Calculated properties

Within LDA, Al2AsP [P3m1] is found to have a lattice constant a of 3.911 Å, a lattice constant c of 12.86 Å, a density of 3.118 g/cm³, a mean distance to the nearest neighbour of 2.387 Å and a shortest distance between two atoms of 2.365 Å.
A substitutional ruthenium impurity at the iridium site in A15 Cr3Ir (12.5% Ru) was studied in r2SCAN, where its lattice constant a equals 4.603 Å, its mean distance from the doped site to its 12 nearest neighbours equals 2.558 Å and its change in volume per atom equals -0.148 %.
Within PBE, Ag2Al3 intermetallic [P-3m1] is found to have a lattice constant a of 4.397 Å, a lattice constant c of 5.441 Å, a density of 5.409 g/cm³, a mean distance to the nearest neighbour of 2.610 Å and a mean distance from Ag to its 11 nearest neighbours of 2.836 Å.
Within PBEsol, C substituting for N (next to 4 Ga) in InGa2N3 [I-4m2] (under +2% of biaxial strain in the (001) plane (on the ordered crystal's own axes), 6.67% C) is found to have a lattice constant a of 3.348 Å, a lattice constant c of 13.79 Å, a mean distance from the doped site to its 4 nearest neighbours of 1.992 Å and a change in volume per atom of 0.310 %.
A substitutional arsenic impurity at the silicon site (next to 3 Co and 6 Ti) in titanium cobalt silicide TiCoSi [P31m] (1 in 9) was studied in PBE, where its lattice constant a equals 6.043 Å, its lattice constant c equals 3.707 Å, its mean distance from the doped site to its 9 nearest neighbours equals 2.528 Å and its change in volume per atom equals 0.444 %.
Within LDA, Ga2CS [R3m] is found to have a lattice constant a of 3.471 Å and a lattice constant c of 18.14 Å.
Within PBEsol, a substitutional tin impurity at the bismuth site in InBi intermetallic [P4/nmm] (6.25% Sn) is found to have a lattice constant a of 4.861 Å, a lattice constant c of 4.886 Å, a mean distance from the doped site to its 4 nearest neighbours of 3.126 Å and a change in volume per atom of -0.984 %.
PbSi5N8 [R-3m] was studied in PBEsol, where its lattice constant a equals 5.652 Å and its lattice constant c equals 14.27 Å.
A substitutional nitrogen impurity at the oxygen site (next to 1 W) in tungsten molybdenum oxide WMoO6 [P4mm] (4.17% N) was studied in PBEsol, where its lattice constant a equals 5.314 Å, its lattice constant c equals 3.963 Å, its mean distance from the doped site to its nearest neighbour equals 1.803 Å and its change in volume per atom equals 0.366 %.
A substitutional gallium impurity at the molybdenum site in tantalum molybdenum oxide TaMoO4 [P-6m2] (1 in 4) was studied in rev-vdW-DF2, where its lattice constant a equals 2.922 Å, its lattice constant c equals 9.704 Å, its mean distance from the doped site to its 6 nearest neighbours equals 2.084 Å and its change in volume per atom equals 0.155 %.
Ge substituting for Co in layered LiCoO2 [R-3m] (1 in 7) was studied in PBEsol, where its lattice constant a equals 2.836 Å, its lattice constant c equals 13.91 Å, its mean distance from the doped site to its 6 nearest neighbours equals 1.911 Å and its change in volume per atom equals 2.328 %.
Within PBEsol, a substitutional tantalum impurity at the tungsten site in tungsten molybdenum carbide WMo3C4 [Imm2] (1 in 4) is found to have a lattice constant a of 2.899 Å, a lattice constant b of 11.26 Å, a lattice constant c of 5.021 Å, a mean distance from the doped site to its 6 nearest neighbours of 2.217 Å and a change in volume per atom of 0.559 %.
Si substituting for Al in In3AlN4 [Pm] (1 in 4) was studied in r2SCAN, where its lattice constant a equals 5.570 Å, its lattice constant b equals 3.402 Å, its lattice constant c equals 5.981 Å, its mean distance from the doped site to its 4 nearest neighbours equals 1.808 Å and its change in volume per atom equals -0.105 %.
A substitutional arsenic impurity at the selenium site in RbCeOSe [Pmm2] (under +1.2% of biaxial strain in the (001) plane (on the ordered crystal's own axes), 25% As) was studied in PBEsol, where its lattice constant a equals 4.001 Å, its lattice constant b equals 5.483 Å, its lattice constant c equals 5.612 Å, its mean distance from the doped site to its 2 nearest neighbours equals 2.834 Å and its change in volume per atom equals 0.448 %.
Within PBEsol, MgCdSSe [R3m] is found to have a lattice constant a of 4.163 Å and a lattice constant c of 20.27 Å.
Within PBEsol, the cobalt zirconium silicide Co2ZrSi2 [I4/mmm] is found to have a lattice constant a of 3.705 Å, a lattice constant c of 9.584 Å, a density of 6.698 g/cm³, a mean distance to the nearest neighbour of 2.350 Å and a shortest distance between two atoms of 2.221 Å.
Within r2SCAN, half-Heusler ScNiSb is found to have a lattice constant a of 6.084 Å. In the lab, it shows a = 6.076 Å (half-Heusler, MgAgAs type, 300 K, powder X-ray diffraction).
Fe substituting for Ni (next to 8 Al) in MnNi3Al2 [P4/mmm] (1 in 12) was studied in r2SCAN, where its lattice constant a equals 2.894 Å, its lattice constant c equals 8.571 Å, its mean distance from the doped site to its 8 nearest neighbours equals 2.479 Å and its change in volume per atom equals 0.203 %.
Ru substituting for Co (next to 2 Co, 6 Ni and 4 Pt) in Co3Pt2Ni3 [Pmmm] (1 in 12) was studied in PBEsol, where its lattice constant a equals 3.602 Å, its lattice constant b equals 3.652 Å, its lattice constant c equals 7.188 Å, its mean distance from the doped site to its 12 nearest neighbours equals 2.581 Å and its change in volume per atom equals 0.846 %.
Td-WTe2 was studied in PBE+D3(BJ), where its lattice constant a equals 3.483 Å, its lattice constant b equals 6.263 Å, its lattice constant c equals 13.64 Å, its density equals 9.796 g/cm³, its mean distance to the nearest neighbour equals 2.746 Å and its mean spacing of the layers equals 6.822 Å. In experiments on it, a = 3.496, b = 6.282, c = 14.073 Å (orthorhombic Td, earlier experimental lattice parameter, on the paper's own axes) and the density is 9.4 g/cm³.
Within r2SCAN, a substitutional antimony impurity at the germanium site (site 3 of 4) in Pt2GeSi [Pm] (12.5% Sb) is found to have a lattice constant a of 8.376 Å, a lattice constant b of 3.666 Å, a lattice constant c of 8.371 Å, a mean distance from the doped site to its 8 nearest neighbours of 2.786 Å and a change in volume per atom of 1.782 %.
the scandium gallium nitride Sc4GaN5 [C2/m] was studied in PBEsol, where its lattice constant a equals 10.34 Å, its lattice constant b equals 3.131 Å, its lattice constant c equals 7.644 Å, its density equals 4.898 g/cm³, its mean distance to the nearest neighbour equals 2.195 Å and its β of the conventional cell equals 118.8 °.
the hafnium zirconium titanium nitride HfZrTiN3 [P3m1] was studied in r2SCAN, where its lattice constant a equals 3.159 Å, its lattice constant c equals 7.693 Å, its density equals 8.979 g/cm³, its mean distance to the nearest neighbour equals 2.205 Å and its shortest distance between two atoms equals 2.153 Å.
the magnesium zinc sulfide Mg6ZnS7 [R-3m] was studied in PBE, where its lattice constant a equals 3.687 Å and its lattice constant c equals 63.16 Å.
Within PBEsol, a substitutional hafnium impurity at the tantalum site (6-fold site) in tantalum niobium nitride Ta2NbN3 [P-62c] (1 in 12) is found to have a lattice constant a of 5.192 Å, a lattice constant c of 5.805 Å, a mean distance from the doped site to its 6 nearest neighbours of 2.196 Å and a change in volume per atom of 0.530 %.
the lead oxide PbO [P4/nmm] was studied in rVV10, where its lattice constant a equals 4.081 Å, its lattice constant c equals 4.992 Å, its density equals 8.916 g/cm³, its mean distance to the nearest neighbour equals 2.364 Å and its mean spacing of the layers equals 4.992 Å. Experiment gives PbO (P4/nmm) a = 3.976, c = 5.025 Å (tetragonal) and a density of 9.14 g/cm³ (litharge, tetragonal, specific gravity).
A substitutional carbon impurity at the nitrogen site (4-fold site) in MgSiN2 [P3m1] (1 in 18) was studied in PBE, where its lattice constant a equals 3.107 Å, its lattice constant c equals 5.346 Å, its mean distance from the doped site to its nearest neighbour equals 1.728 Å and its change in volume per atom equals 0.732 %.
Within PBE, Mg3ZnTe4 [P-43m] is found to have a lattice constant a of 6.428 Å.
the cadmium zinc sulfide CdZn4S5 [Cm] was studied in PBEsol, where its lattice constant a equals 6.655 Å, its lattice constant b equals 3.843 Å and its lattice constant c equals 16.01 Å.
A substitutional tin impurity at the arsenic site in Ag3AsO4 [P-43n] (1 in 4) was studied in PBE, where its lattice constant a equals 6.237 Å, its mean distance from the doped site to its 4 nearest neighbours equals 1.994 Å and its change in volume per atom equals 0.292 %.
CuBS2 [I-42d] was studied in r2SCAN, where its lattice constant a equals 4.988 Å and its lattice constant c equals 9.034 Å. Experimentally, it has a = 5.044, c = 8.947 Å (powder X-ray diffraction).
P substituting for Se (site 7 of 8) in Ta3MoSe8 [Cm] (6.25% P) was studied in r2SCAN+D3(BJ), where its lattice constant a equals 25.64 Å, its lattice constant b equals 3.420 Å, its lattice constant c equals 5.919 Å, its mean distance from the doped site to its 3 nearest neighbours equals 2.432 Å and its change in volume per atom equals -0.405 %.